Computed values

cubic CoGe, neutral vacant Co site (VCo), cell size N_atoms = 32; PBEsol; mean outward shift of the defect site's first shell of neighbours: -0.036 Å; largest shift of a host atom: 0.094 Å
Al5GaN6 (P31m); MACE-MPA-0 (machine-learned potential) (remark: without LO-TO splitting); highest zone-center phonon: 717 cm⁻¹
AlGaP2 (P3m1), neutral vacant Ga site (VGa) (site 2 of 2), cell size N_atoms = 32; TASK (remark: doubtful: the moment doesn't fit the electron count, so bands are partly filled on this k-mesh); net spin moment of the cell: 1.159 μB; largest spin moment on one atom: 0.224 μB
AlN (Fm-3m), (001) surface, 8.1 Å film; HSE06@PBE; ionization energy: 5.65 eV; vs experiment: AlN (P63mc): ionisation energy 9.5 eV (air-exposed epitaxial film, unchanged after sputter and anneal, synchrotron ARUPS)
LiAgCo2O4 (C2/m); PBEsol; bulk modulus: 146 GPa
SnSi2 (I4/mmm); PBE; density of states within about 0.2 eV of the Fermi level: 0.477 states/eV per atom
MnP-type PtSi, (010) surface plane, film thickness 3.6 Å; r2SCAN; density of states within about 0.2 eV of the Fermi level: 0.575 states/eV per atom
BaCoMnGe2 (Fdd2); r2SCAN; magnetic moment: 0.83 μB per atom
B2 LuAu (Pm-3m), Zr substituting for Lu (ZrLu), doped with 12.5% zirconium; PBE; lattice constant a: 3.524 Å; mean distance from the doped site to its 8 nearest neighbours: 2.992 Å; change in volume per atom: -1.221 %
GeSi3O8 (C2), neutral vacant Si site (VSi) (site 2 of 2), 24-atom cell, chemical potentials of the pure elements; MACE-MPA-0 (machine-learned potential); formation energy: 16.01 eV
Al4P3As (R3m), (11-20) surface plane, film thickness 3.9 Å; HSE06; calculated band gap: 2.95 eV
Mo; optB88-vdW; density of states within about 0.2 eV of the Fermi level: 0.627 states/eV per atom; mean Fermi velocity: 8.194 10⁵ m/s
MnP-type NiSi (Pnma); PBE; volume: 12.2 Å³ per atom; vs experiment: volume 12.09 Å³/atom (diffraction)
InSbTe3 (R3m), sheet, 1 layer; PBE+D3(BJ); cleavage energy: 0.46 J/m²
SbGaSe2Te (Cm); r2SCAN+D3(BJ); volume: 26.2 Å³ per atom
ThAu2Al2 (Cmme), Cd substituting for Au (CdAu) (5-fold site), substituted fraction x = 1/12; r2SCAN; substitution energy: 1.67 eV
Hf2TiCN2 (P-3m1); PBE; volume: 11.3 Å³ per atom
Al4PAs3 (Pmm2); HSE06@PBE; calculated widest gap near the Fermi level: 1.969 eV; calculated gap between filled and empty levels: 1.969 eV
BiSb3Se2Te4, 2D sheet; r2SCAN; electron affinity: 4.27 eV
TaWO4 (Cmmm), (010) surface plane, film thickness 3.5 Å; PBE (remark: doubtful); density of states within about 0.2 eV of the Fermi level: 0.473 states/eV per atom
Y2ScInN4 (I4/mmm), neutral vacant Y site (VY), cell size N_atoms = 32; PBE (remark: doubtful: the moment doesn't fit the electron count, so bands are partly filled on this k-mesh); net spin moment of the cell: 1.337 μB; largest spin moment on one atom: 0.211 μB
Pd2SiGe (P2_1), (001) surface plane, film thickness 5.4 Å; PBE (remark: doubtful); work function: 4.39 eV
α-GeTe (R3m), (11-20) surface plane, film thickness 4.2 Å; PBEsol; electron affinity: 4.08 eV; vs experiment: GeTe (R3m): electron affinity 4.2 eV (2e+20 carriers per cm³, from Al-Al2O3-GeTe junction, tunnelling)
Ta (Im-3m); r2SCAN; bulk modulus: 203 GPa; vs experiment: bulk modulus 192 GPa (bcc, Vinet fit, Ar pressure medium, high-pressure XRD)